formula & space group & method & volume [Å³/atom] & measured \\
\hline
TcCl$_3$ (technetium(III) chloride) & R$\bar{3}$c & r2SCAN meta-GGA & 21.0 & TcCl3 (C2/m): volume 21.35 Å³/atom (100 K, diffraction) \\
Cr$_3$As & Pm$\bar{3}$n & DFT (PBE) & 12.0 & - \\